First-principles data

## Co2VB4 (space group Immm)
r²SCAN results
formation energy: -0.5 eV/atom

## La5Sb3 (space group P63/mcm)
r2SCAN+rVV10 results
formation energy: -1.2 eV/atom
expt.: formation enthalpy = -853.7 kJ/mol, or -1.106 eV/atom (300 K, direct-reaction isoperibol calorimetry)

## Y2OBr2 (space group C2/m)
r2SCAN+rVV10 results
formation energy: -2.5 eV/atom

## Cd3HgTe4 (space group P-4m2)
GGA-PBEsol results
formation energy: -0.3 eV/atom